| formula | space group | case | theory | theoretical E$_g$ [eV] | measured |
|---|---|---|---|---|---|
| KScSe2 | R-3m | (11-20) surface, 5.9 Å film | LDA | 1.1 | - |
| C40 NbSi2 | P6222 | (0001) surface, 11.0 Å film | r2SCAN+rVV10 | 0.0 | bulk NbSi2 (P6222): band gap 0 eV (a metal, no gap) |
| Al$_2$Ni$_2$Co | - | (10-11) surface slab, ca. 9 Å thick, in the ordered crystal's own setting, outermost Al sites occupied by Cu | HSE06 | 0.0 | - |
| Pt8Te | I4/mmm | - | HSE06 | 0.0 | - |
| cubic Sc$_6$Mg$_2$O | No. 225 | (111) slab, slab thickness = 5.2 Å | HSE06 | 0.0 | - |
| tetragonal Cu$_3$ScY$_2$ | No. 123 | (110) slab, slab thickness = 9.5 Å | r2SCAN | 0.0 | - |
| trigonal HgSnS$_2$ | No. 164 | (11-20) slab, slab thickness = 9.1 Å | PBEsol | 0.3 | - |
| Ca3Pd2Sn3 | C2/m | - | HSE06 | 0.0 | - |
| monoclinic TaFeO$_4$ | No. 12 | - | HSE06 | 3.1 | - |
| orthorhombic Ag$_5$Au$_6$Ge | No. 71 | (001) slab, slab thickness = 12.2 Å | HSE06 | 0.0 | - |
| Mg3PtPd2 | P4/mmm | - | PBEsol | 0.0 | - |
| Zn$_6$Ag$_3$Au$_2$ | - | (001) surface slab, ca. 10 Å thick, in the ordered crystal's own setting, outermost Au sites occupied by Pt | HISS | 0.0 | - |